{"compound": "BeLi2O2", "space_group": "Fdd2", "method": "r²SCAN", "cell volume per atom [Å³/atom]": 7.3}
{"compound": "tantalum dioxychloride", "space_group": "Cmmm", "method": "r2SCAN+rVV10", "bulk modulus [GPa]": 49}
{"compound": "LiMo3Te3", "space_group": "P63/m", "method": "r²SCAN", "ρ_calc [g/cm³]": 6.70, "atomization energy per atom [eV atom⁻¹]": 4.06}
{"compound": "CuO4PdPtTl", "space_group": "C2/m", "method": "HSE06+D3", "ρ_calc [g/cm³]": 9.98}
{"compound": "FeTc2O8", "space_group": "C2/m", "method": "r2SCAN+rVV10", "ρ_calc [g/cm³]": 4.04, "atomization energy per atom [eV atom⁻¹]": 5.25, "DOS at the Fermi level [per eV per atom]": 0.22}
{"compound": "pyrite-type platinum diarsenide", "expt.": "volume = 17.70 Å³/atom (diffraction)", "method": "GGA-PBE", "cell volume per atom [Å³/atom]": 18.5}
{"compound": "LuSBr", "space_group": "P4/nmm", "method": "DD-r2SCANH with spin-orbit coupling", "theoretical VBM–CBM gap [eV]": 1.44}
{"compound": "H8MgTi10", "space_group": "I4/mmm", "method": "GGA-PBE", "net spin moment [μ_B/atom]": 0.00}
{"compound": "NiTc3", "space_group": "P63/mmc", "method": "r²SCAN", "ΔE_f [eV atom⁻¹]": -0.12}
{"compound": "BiO3V", "space_group": "P21/c", "method": "r2SCAN+U", "max. AM spin splitting [eV]": 0.18, "average altermagnetic spin splitting [eV]": 0.044, "stabilization energy of the best altermagnetic state over the best non-altermagnetic state [meV per magnetic atom]": 0.0}
{"compound": "TlInS2", "space_group": "R-3m", "method": "r²SCAN", "ρ_calc [g/cm³]": 6.58, "E_hull (compound itself excluded from the hull) [meV per atom]": -33, "atomization energy per atom [eV atom⁻¹]": 3.30}
{"compound": "FMnO3Sr2", "space_group": "P4/nmm", "method": "r²SCAN", "theoretical E_g (direct) [eV]": 1.09}
{"compound": "LaNi2Si5", "space_group": "P4mm", "method": "r²SCAN", "cell volume per atom [Å³/atom]": 15.4}
{"compound": "CsGeSbS4", "space_group": "P21", "method": "GGA-PBE", "ΔE_f [eV atom⁻¹]": -0.62}
{"compound": "CuLuSe2", "space_group": "P21/c", "method": "HSE", "theoretical VBM–CBM gap [eV]": 1.88}
{"compound": "NaSbF6", "space_group": "Fm-3m", "expt.": "volume = 17.13 Å³/atom (diffraction)", "method": "the RPA on the volume (on PBEsol's orbitals)", "V_0 (RPA) [Å³/atom]": 17.99}
{"compound": "Mn2Ni4AlSb", "space_group": "P4/mmm", "method": "r²SCAN", "net spin moment [μ_B/atom]": 1.08}
{"compound": "BeIr4Zr", "space_group": "I4/mmm", "method": "r²SCAN", "ρ_calc [g/cm³]": 17.28, "E_hull (compound itself excluded from the hull) [meV per atom]": 12, "atomization energy per atom [eV atom⁻¹]": 7.05, "DOS at the Fermi level [per eV per atom]": 0.48}
{"compound": "LiNaS", "space_group": "Pnma", "method": "derived from G0W0 with the Bethe-Salpeter equation (from r2SCAN)", "theoretical absolute difference between the optical band gap and 5.2 eV [eV]": 0.02}
{"compound": "TlCl", "space_group": "Pm-3m", "expt.": "density = 7004 kg/m³ (303 K), cohesive energy = 121.7 kcal/mol", "method": "r2SCAN+rVV10", "ρ_calc [g/cm³]": 7.29, "E_hull (compound itself excluded from the hull) [meV per atom]": -215, "atomization energy per atom [eV atom⁻¹]": 3.05}
{"compound": "EuGaPdSn", "space_group": "Cmc21", "method": "r²SCAN", "net spin moment [μ_B/atom]": 1.75}
{"compound": "Cs2HfTe3", "space_group": "Ima2", "method": "GGA-PBE", "ρ_calc [g/cm³]": 5.31, "E_hull (compound itself excluded from the hull) [meV per atom]": -85, "atomization energy per atom [eV atom⁻¹]": 3.53}
{"compound": "AgCdF5", "space_group": "P-1", "method": "r²SCAN", "ΔE_f [eV atom⁻¹]": -1.71}
{"compound": "ZrMn6Ge5Si", "space_group": "P-6m2", "method": "r²SCAN", "highest magnetic moment on any atom [μB]": 2.39, "magnetisation μ_0M [T]": 0.00, "modulus of the electron spin polarization P(E_F) [%]": 0.0, "min(E_non-FM) − E_FM [meV per magnetic atom]": -17}
{"compound": "PPt", "space_group": "P63/mmc", "method": "GGA-PBE", "theoretical VBM–CBM gap [eV]": 0.00}
{"compound": "Be4CoNb", "space_group": "P6/mmm", "method": "r²SCAN", "cell volume per atom [Å³/atom]": 10.1}
{"compound": "BrRb4Sb", "space_group": "P4/mmm", "method": "r2SCAN+rVV10", "cell volume per atom [Å³/atom]": 49.4}
{"compound": "Pd4Sn", "space_group": "I4/m", "method": "GGA-PBE", "ΔE_f [eV atom⁻¹]": -0.40}
{"compound": "LiMnPd2", "space_group": "Fm-3m", "method": "r²SCAN", "ΔE_f [eV atom⁻¹]": -0.48}
{"compound": "BiF3Lu2O3", "space_group": "Cm", "method": "HSE", "theoretical VBM–CBM gap [eV]": 5.03}
{"compound": "tantalum oxyphosphate", "space_group": "P4/nmm", "method": "GGA-PBE", "net spin moment [μ_B/atom]": 0.00}
{"compound": "In2MgNa2S5", "space_group": "R3m", "method": "r2SCAN+rVV10", "ρ_calc [g/cm³]": 3.76, "E_hull (compound itself excluded from the hull) [meV per atom]": 32, "atomization energy per atom [eV atom⁻¹]": 3.68}